Calculated properties

PET-OMAD-S (machine-learned potential) run on Ti₂RuSi₂ in P4/mbm (remark: without LO-TO splitting) finished: maximum zone-center phonon frequency (no LO-TO splitting) = 474 1/cm
vdW-DF-C09 run on TiP₂O₆F₂ in P3̄ (remark: doubtful) finished: m_h* (harmonic average over directions) = 4.066 mₑ
PBEsol+D3(BJ) run on Ga₂AlBP₃Sb in P3m1 finished: theoretical bandgap = 0.0 eV
PET-MAD-S 1.6 (machine-learned potential) run on C₁₀H₈Br₂Cl₂Sb₂Pt in P1̄ (remark: doubtful: it includes the strain energy of another functional's geometry) finished: ΔH_f = 0.0 eV per atom
DD-r2SCANH run on Ca₃In₃Sn₂VO₁₄ in P321 finished: theoretical bandgap = 3.7 eV
DFT-PBEsol run on Cu2ZnSnS4 in I-4, at 16 GPa finished: mean atomic volume = 17 Å³ per atom; vs measured: Cu2ZnSnS4 (I-4) at ambient pressure: volume 20.02 Å³/atom (293 K, diffraction)
MACE-MPA-0 (machine-learned potential) run on Li3RhO4 in I4/mmm finished: ΔH_f = -1.3 eV per atom
rVV10 run on Li₂ReBr₆ in P3̄1m (remark: not the ground state) finished: elastic stiffness coefficient c44 = 3.98 GPa, largest local magnetic moment (spin contribution) = 2.116 μB, Voigt-Reuss-Hill Poisson ratio ν_VRH = 0.290
SevenNet-0 (machine-learned potential) run on Zn₄Hg₃Se₃Te₄ in R3m, -1% biaxial strain in the (0001) plane finished: mean atomic volume = 29 Å³ per atom
DFT-PBEsol run on Ga6AlAs6Sb in R3m finished: mean atomic volume = 24 Å³ per atom
TM run on In₄BiAs₂Sb in C2 (remark: doubtful: it includes the strain energy of another functional's geometry) finished: relative energy vs. P4̄m2 ordering = 0.686 meV per atom
SevenNet-l3i5 (machine-learned potential) run on LaPt4CuGa2 in C2/m, +1.5% biaxial strain in the (001) plane finished: strain energy per atom = 4.800 meV per atom, average in-plane stress (σ_xx + σ_yy)/2 (tensile > 0) = 2.844 GPa
DFT-HSE06 run on HgCd₆S₇ in R3m finished: theoretical E_g^dir = 1.641 eV
DFT-r2SCAN run on Bi₄GeSe₃ in P2/c finished: mean distance d_avg of the 6 nearest atoms from the Bi site = 3.043 Å
OFR2 run on ordered Ta₈Al₀.₅Ga₀.₅ in C2/m finished: N(E) within ~0.4 eV of E_F = 0.967 states/eV per atom
AFQMC run on Li₂SiTeO₆ in R3 finished: E_coh = 4.774 eV per atom
DFT-HSE06 run on Ni₂AgCuAl₆ in P3m1 finished: theoretical bandgap = 0.0 eV
EAM (force field) run on NiAgCu₆ in P2/m finished: Voigt–Reuss–Hill shear modulus = 23.71 GPa, E_Hill = 66.52 GPa, Voigt-Reuss-Hill Poisson ratio ν_VRH = 0.403, longitudinal wave velocity of the polycrystalline aggregate = 4.020 km/s, v_t (polycrystal) = 1.621 km/s, Debye temperature derived from elastic moduli = 234.8 K
PET-MAD-S 1.6 (machine-learned potential) run on NbSbO₅ in P4/nmm, on the lattice of NbVO5 finished: Voigt–Reuss–Hill shear modulus = 29.08 GPa, E_Hill = 79.58 GPa, elastic stiffness coefficient c11 = 181.2 GPa, elastic stiffness coefficient c12 = 114.0 GPa, elastic stiffness coefficient c13 = 92.91 GPa, elastic stiffness coefficient c33 = 85.84 GPa
DFT-HSE06 run on La4Ni6Au2SiGe7 in I-42m finished: ΔH_f = -0.7 eV per atom
DFT-HSE06 run on SrCuSF in P4/nmm (remark: doubtful) finished: m_h* (harmonic average over directions) = 0.880 mₑ
DFT-PBEsol run on Pb3Si13 in R3m, +3% uniaxial strain along [0001] finished: mean atomic volume = 23 Å³ per atom
PET-OMat-S (machine-learned potential) run on Zr₂Co₂Li in Immm, -2% uniaxial strain along [010] finished: mean atomic volume = 16 Å³ per atom
DFT-r2SCAN run on TaCo₄Ge₆ in I4̄2m finished: crystal density = 8.913 g/cc, average nearest-neighbor distance = 2.325 Å, cell length a = 6.116 Å, unit cell dimension c = 8.491 Å, mean distance d_avg of the 16 nearest atoms from the Ta site = 3.017 Å